compound & symmetry & system & theory & remark & calculated VBM–CBM gap [eV] & experimental value \\
\hline
MnHgTe2 & R-3m & (11-20) surface, 7.6 Å film & LDA & - & 0.0 & - \\
In2Hf & - & slab model of the (010) surface, ~14 Å thick, outermost In replaced by Sn & HISS & - & 0.0 & - \\
Co8W3Nb & P-4m2 & - & HSE06 & - & 0.0 & - \\
ScMgS2 & R-3m & (11-20) slab, 9.0 Å thick layer & LDA & - & 0.0 & - \\
ilmenite-type SnCaO3 & - & (10-11) slab, 4.5 Å thick layer & HSE06 & - & 3.9 & bulk SnCaO3 (R-3): band gap = 4.4 eV (powder, optical absorption) \\
Y2CF2 & P-3m1 & (11-20) slab, 9.1 Å thick layer & PBEsol & - & 0.9 & - \\
Bi7SbO4S8 & I4mm & - & HSE06+D3(BJ) & - & 1.3 & - \\
Bi2PbS4 & R-3m & 2D form, thickness 1 layer & HSE06 & - & 1.7 & - \\
Ru2FeCrNb2 & C2/m & - & SCAN+rVV10 & doubtful & 0.0 & - \\
ordered In0.5Al0.5Se & C2/c & (001) slab, 7.4 Å thick layer & PBEsol & - & 1.0 & - \\
Nb5Ta4Hf & P4/mmm & (101) slab, 12.9 Å thick layer & HSE06 & - & 0.0 & - \\
AlGa2Pd2 & - & slab model of the (10-10) surface, thickness t ≈ 11 Å (ordered-cell indices) & HSEsol & - & 0.0 & - \\